At the DFT-HSE06 level, Hf2ZrTiO8 in P2/m (+1.5% uniaxial strain along [001]) shows a calculated direct band gap of 3.972 eV.

At the LAK level, NaLiSe2 in P-3m1 (remark: doubtful: it includes the strain energy of another functional's geometry) shows an E_f of -0.97 eV atom⁻¹.

According to DFT (LDA), Hf3SnO8 in P-43m (at 10 GPa) has a calculated energy gap of 4.15 eV.

According to DFT-PBEsol, 2H-silver cobalt oxide in P63/mmc (+2.25% biaxial strain in the (0001) plane, other dimensions held) has a strain energy of 13.32 meV per atom and a mean in-plane normal stress in the tension-positive convention of 8.418 GPa.

At the DFT-PBEsol level, NbMoCN in P3m1 (P3m1 order with 62% unlike pairs) shows a DOS within ~0.4 eV of EF of 0.367 states/eV per atom.

According to PET-MAD-S 1.6 (machine-learned potential), a 2D sheet of germanium diiodide (on the lattice of SnI2) (remark: without LO-TO splitting) has a highest phonon wavenumber at q = 0 (without LO–TO splitting) of 159 cm⁻¹.

At the DFT-PBE level, Ag4STe in R-3m shows an average volume per atom of 22.8 Å^3/atom.

According to DFT-PBE, RuCuAl in I4mm has an average volume per atom of 13.3 Å^3/atom.

At the SevenNet-0 (machine-learned potential) level, Fe2CuNi in R-3m shows a lowest optical-branch frequency at the BZ center (negative for an imaginary mode) of 65.48 cm⁻¹.

At the DFT-PBE level, Co2NiSn2S2 in C2/m (-0.75% biaxial strain in the (001) plane) shows a DOS within ~0.2 eV of EF of 0.592 states/eV per atom, a spin polarization ratio near the Fermi energy of 6.11 %, a maximum local spin moment of 0.605 Bohr magnetons, a strain energy of 1.137 meV per atom and a mean in-plane normal stress in the tension-positive convention of -1.099 GPa.

According to DFT-PBE, Ga7Sb6As in R3m has an E_f of -0.17 eV atom⁻¹.

At the DFT-PBEsol level, ZrTaNb4N6 in P3m1 (-0.75% biaxial strain in the (0001) plane) shows a lattice parameter along the a axis of 2.958 angstrom, a cell parameter along the c axis of 16.62 angstrom, a ρ of 9.595 g/cc, a mean nearest-neighbour (NN) spacing of 2.185 angstrom, a minimum distance from Nb to its nearest neighbors of 2.158 angstrom and a maximum first-shell Nb–neighbour separation r_max of 2.211 angstrom.

When VN (Fm-3m) is measured, the volume is 8.77 Å³/atom (diffraction). According to DFT-PBE, WC-type VN in P-6m2 has an average volume per atom of 8.7 Å^3/atom.

According to DFT-PBE, CoNi3Si8 in Pmmm (-2% biaxial strain in the (001) plane) has a calculated energy gap of 0.00 eV.

According to DFT-PBEsol, MgCdTe2 in P-4m2 (-2.4% uniaxial strain along [001]) has an average volume per atom of 33.6 Å^3/atom.

When unstrained SiC (phase not stated) is measured, the electron mass is 0.6 m_e. According to DFT (LDA), 8H-silicon carbide (-4.5% uniaxial strain along [0001], other dimensions held) has a me* of 0.38 m_0.